DFT results

SevenNet-0 (machine-learned potential) predicts that AgAuSn8 [C222] has an atomic volume of 26.7 A^3/atom.
HSE06 hybrid DFT predicts that Si4Ge3Sn [Cm] ((001) plane strained biaxially by -1%) has an atomic volume of 23.2 A^3/atom.
DFT (PBEsol) gives KBaBiWO6 [F-43m] an atomic volume of 15.2 A^3/atom.
r2SCAN meta-GGA predicts that Ga4AlSbAs4 [R3m] has an atomic volume of 24.0 A^3/atom.
r2SCAN meta-GGA predicts that InGaAs2O8 [P-1] has an atomic volume of 10.1 A^3/atom.
PET-MAD-S 1.6+D3(BJ) (machine-learned potential) predicts that GaAlAsSb [Pmc21] has an atomic volume of 25.5 A^3/atom.
HISS gives Ga4AlN2As3 [R3m] an atomic volume of 17.6 A^3/atom.
GFN1-xTB (tight binding) gives TiNbSe4 [P2/m] ((001) plane strained biaxially by -1%) (remark: doubtful: it relaxed to a cell whose proportions differ from the given one's by over 8%) an atomic volume of 17.3 A^3/atom.
DFT (PBEsol) gives SrZrPd2 [P4/mmm] ((001) plane strained biaxially by -0.5%) (remark: doubtful: the k-mesh, or the interpolation on it, may be too coarse) an atomic volume of 21.3 A^3/atom.
r2SCAN+rVV10 gives Mo3Ni [Pm-3n] an atomic volume of 14.3 A^3/atom.
r2SCAN-L predicts that Ba2CaLaSb2 [P-4m2] has an atomic volume of 38.1 A^3/atom.
r2SCAN meta-GGA gives Hg4SSeTe2 [I-42m] (uniaxially strained by -2.4% along [110]) an atomic volume of 31.3 A^3/atom.
GAM predicts that Cd2Sn2AsSb3 [C2] (+1.5% uniaxial strain along [100]) has an atomic volume of 36.6 A^3/atom.
Experiment gives BBr3 (P63/m) at ambient pressure a volume of 30.65 Å³/atom (diffraction). rVV10 predicts that BBr3 [P6_3/m] (at 1 gigapascals) has an atomic volume of 27.2 A^3/atom.
DFT (PBEsol) gives CsRb3Co2O4 [Amm2] an atomic volume of 23.0 A^3/atom.
SevenNet-0 (machine-learned potential) gives BaSnF6 [R-3m] (uniaxially strained by -1% along [11-20]) an atomic volume of 15.9 A^3/atom.